sodium hexachloropalladate(IV) in P-31m was studied in HSE06, where its calculated direct gap Eg^dir equals 3.03 eV.
Within HSE06, ZnSnF4 in P-1 is found to have a calculated direct gap Eg^dir of 4.27 eV.
HfNF in P21/m was studied in HSE06, where its calculated direct gap Eg^dir equals 3.46 eV.
Within HSE06, PbSnF8 in I-4m2 is found to have a calculated direct gap Eg^dir of 4.18 eV.
Within r2SCAN+rVV10, Cs2AgBr3 in Pnma is found to have a calculated direct gap Eg^dir of 3.26 eV.
Within HSE06, Na4MgGe2Se6 in C2 is found to have a calculated direct gap Eg^dir of 3.16 eV. Measurements on it find a band gap of 2.53 eV (UV-vis-NIR diffuse reflectance).
rock-salt barium sulfide in Fm-3m was studied in HSE06, where its calculated direct gap Eg^dir equals 3.28 eV and its calculated band gap in the presence of spin-orbit coupling equals 3.09 eV. Experiment gives BaS (Fm-3m) a smallest direct gap of 3.94 eV (NaCl structure, 2 K, at X) and a band gap of 3.78 eV (rock salt, indirect).
tysonite lanthanum fluoride in P-3c1 was studied in r²SCAN, where its calculated direct gap Eg^dir equals 7.14 eV. Measurements on it find an optical gap of 10.1 eV (295 K, synchrotron VUV absorption edge).
CdSb2O6 in P-31c was studied in HSE06, where its calculated direct gap Eg^dir equals 1.81 eV.
Rb2CdF4 in I4/mmm was studied in HSE06, where its calculated direct gap Eg^dir equals 6.91 eV.
Within HSE06, LaBi3O4I4 in Amm2 is found to have a calculated direct gap Eg^dir of 2.49 eV.
Within HSE06, matlockite-type BaBrF in P4/nmm is found to have a calculated direct gap Eg^dir of 6.07 eV. When it is measured, the band gap is 8.3 eV (excitation spectrum threshold).
Within r²SCAN, CoAl3O6 in R-3 is found to have a calculated direct gap Eg^dir of 2.44 eV.
sodium yttrium oxide in R-3m was studied in r²SCAN, where its calculated direct gap Eg^dir equals 5.17 eV.
HgS2O7 in P21/c was studied in HSE06+D3, where its calculated direct gap Eg^dir equals 4.56 eV, its volumetric mass density equals 4.62 g cm⁻³ and its formation energy ΔEcp relative to the most competing phases equals 18 meV/atom.
thorium nitride fluoride in R-3m was studied in HSE06, where its calculated direct gap Eg^dir equals 3.27 eV, its volumetric mass density equals 9.40 g cm⁻³ and its formation energy ΔEcp relative to the most competing phases equals -129 meV/atom. In the lab, it shows a band gap of 3.0 eV (approximate experimental value).